Simulation summary

* CdCo3O4 in R-3m: r2SCAN meta-GGA (remark: not the ground state) max. atomic spin moment ms 2.656 Bohr magnetons
* Ca2HfVSb4 in P2/m, on the lattice of Ca2HfZrSb4: PBEsol+DMFT largest persistent d-electron local moment in the paramagnet 2.177 Bohr magnetons, largest instantaneous d-shell magnetic moment 2.633 Bohr magnetons
* ScAgGa in P-6m2: HSE06 hybrid DFT minimum optical phonon frequency ω_min at the Γ point (imaginary modes negative) 93.27 1/cm
* MoCo2B2 in I4/mmm, at the lattice parameters of NbCo2B2: r2SCAN+rVV10 electronic density of states near the Fermi level (within about 0.2 eV) 0.576 states/eV per atom
* HfZrZnIn in I4/mmm, 15 GPa: rMS-RPBEl average volume per atom 17.6 Å³/atom
* HfCoCuSi2 in I-4m2: HSE06 hybrid DFT computed bandgap energy 0.00 eV
* LuFe2Si2 in I4/mmm: SevenNet-l3i5 (machine-learned potential) average volume per atom 14.5 Å³/atom
* K4HClBr2 in P2/m, +2.25% biaxial strain in the (001) plane: r2SCAN meta-GGA cell parameter a 7.941 angstrom, b-axis length 4.585 angstrom, c 7.660 angstrom, volumetric mass density 2.236 g cm⁻³, mean NN distance 3.139 angstrom, smallest first-neighbour distance of chlorine 3.154 angstrom
* Sc3CuIn2Al3 in P-62m: HSE06 hybrid DFT electronic density of states near the Fermi level (within about 0.2 eV) 0.420 states/eV per atom
* Ti6Nb2PdPt3 in I4mm: optB88-vdW (remark: doubtful: it includes the strain energy of another functional's geometry) formation energy -0.59 eV/atom
* ZrRhPt in P63/mmc: DFT (PBEsol) C33 380.9 GPa, C44 29.13 GPa, direction-averaged ωp 3.772 eV, intraband plasma frequency ωp (E ∥ ab) 3.566 eV, intraband plasma frequency ωp (E ∥ c) 4.154 eV, ρ × λ (directional average) 14.49 10⁻¹⁶ Ω m²
* Ba2NF in R-3m: DFT-LDA average volume per atom 21.6 Å³/atom
* Cu5Ge in P2/m: DFT (PBEsol) average volume per atom 11.9 Å³/atom
* InAl3As2Sb2 in R3m, -1.5% biaxial strain in the (0001) plane: r2SCAN meta-GGA computed minimum direct band gap 0.860 eV
* In3NAsSb in Cm: PET-OMAD-S (machine-learned potential) average volume per atom 25.4 Å³/atom
* ZrPd2Au in Fmmm: rev-vdW-DF2 average volume per atom 16.9 Å³/atom
* ordered Cd0.25Zn0.75Te in R3m, under uniaxial strain of +4.5% in the [11-20] direction, other dimensions fixed: r2SCAN meta-GGA strain energy 13.83 meV per atom, stress along the uniaxial loading direction (positive for tension) 3.130 GPa
* zinc-blende BP in F-43m: AFQMC bulk modulus B0 170 GPa; vs experiment: bulk modulus 169 GPa
* V4MoAl in P4/mmm: MACE-MPA-0 (machine-learned potential) bulk modulus B0 178 GPa
* ordered AlP0.75As0.25 in P-4m2, (001) plane strained biaxially by +1%: r2SCAN meta-GGA cell parameter a 3.945 angstrom, c 10.93 angstrom, volumetric mass density 2.692 g cm⁻³, mean NN distance 2.393 angstrom, smallest first-neighbour distance of phosphorus 2.385 angstrom, first-shell P bond distance (max.) 2.387 angstrom
* TeAsCl in P3m1: PET-MAD-S 1.6+D3(BJ) (machine-learned potential) bulk modulus B0 28 GPa
* zinc-blende MgSe in F-43m, +0.8% biaxial strain in the (001) plane: DFT-LDA computed bandgap energy 2.34 eV; vs experiment: unstrained MgSe (zinc blende, F-43m): band gap 4.05 eV (300 K)
* 2H-ScCuO2: PET-MAD-S 1.6 (machine-learned potential) isotropic average of the lattice thermal conductivity tensor at 300 K 24.54 W/(m·K), lattice thermal conductivity κ⊥ (normal to c) at 300 K 20.72 W/(m·K), lattice thermal conductivity κL along c at 300 K 32.17 W/(m·K), isotopically pure lattice thermal conductivity κ_pure at 300 K, averaged over x, y and z 25.20 W/(m·K)
* K2TlVSe4 in I-42m, 0.5 GPa: AM05 computed bandgap energy 1.19 eV
* ScTi in P-3m1, superlattice, 2/2 stacking: SevenNet-l3i5 (machine-learned potential) formation energy 0.01 eV/atom
* CsKS in P42/mmc: PBEsol+D3(BJ) directionally averaged hole effective mass (harmonic mean) 1.625 m₀
* AuGaSe2 in R-3m: DFT-LDA (remark: doubtful: it includes the strain energy of another functional's geometry) formation energy -0.12 eV/atom
* TiCu2Al in F-43m: r2SCAN meta-GGA electronic density of states near the Fermi level (within about 0.2 eV) 0.545 states/eV per atom, mean Fermi velocity ⟨vF⟩ 3.545 10⁵ m/s, direction-averaged ωp 4.128 eV, ρ × λ (directional average) 11.55 10⁻¹⁶ Ω m²
* NbMo4 in R-3m: HSE06 hybrid DFT electronic density of states near the Fermi level (within about 0.2 eV) 0.386 states/eV per atom, Hill shear modulus 115.6 GPa, E_VRH 303.1 GPa, C11 413.1 GPa, C12 177.9 GPa, C13 207.9 GPa
* TaW2Mo in Imm2: MACE-MPA-0 (machine-learned potential) bulk modulus B0 329 GPa
* ZnO, -1% axial strain in the [1-100] direction: DFT (PBEsol) (remark: without LO-TO splitting) top zone-centre optical mode 533 1/cm; vs experiment: ZnO (P63mc): highest zone-centre phonon 552 cm⁻¹ (the silent B1 mode, at 10 K, by inelastic neutron scattering, on a single crystal)
* Zn2Ga2Sn2BiSb5 in C2: r2SCAN meta-GGA average volume per atom 31.2 Å³/atom